Computed values

layered lithium niobite (under biaxial strain of +0.75% in the (0001) plane) was studied in PBEsol (remark: without LO-TO splitting), where its top zone-centre optical mode equals 695 cm⁻¹. Within PBEsol, GaBAs2 (R3m) ([0001] axis strained uniaxially by +3%) is found to have an average transverse strain of -0.576 %. Within PET-OMAD-S (machine-learned potential), B3 beryllium sulphide ([111] axis strained uniaxially by +1.5%) is found to have a strain energy Es of 1.740 meV per atom and a uniaxial normal stress (compression negative) of 2.663 GPa. SnSi3 (Fmm2) (under biaxial strain of +0.5% in the (001) plane) was studied in LDA, where its strain energy Es equals 0.468 meV per atom and its average in-plane stress (tensile positive) equals 0.615 GPa. Within PBE, metallic lithium (Im-3m) (external pressure of 2 GPa) is found to have a volume of 18.0 Å^3/atom. Experimentally, Li (Im-3m) at ambient pressure has a volume of 21.61 Å³/atom (293 K, diffraction). Within PBEsol, cubic boron nitride (under biaxial strain of +2% in the (001) plane) is found to have a bulk modulus K of 345 GPa. Experiment gives unstrained BN (zincblende, F-43m) a bulk modulus of 358 GPa. Within GW (G₀W₀@PBE), zinc-blende aluminium phosphide (+2% (001) biaxial strain, out-of-plane dimension fixed) is found to have a calculated energy band gap of 2.24 eV. In experiments on unstrained AlP (F-43m), the band gap is 2.45 eV (300 K). Within PBE, iridium dioxide (P4_2/mnm) is found to have a D(E) averaged from about 0.2 eV below to about 0.2 eV above EF of 0.473 states/eV per atom.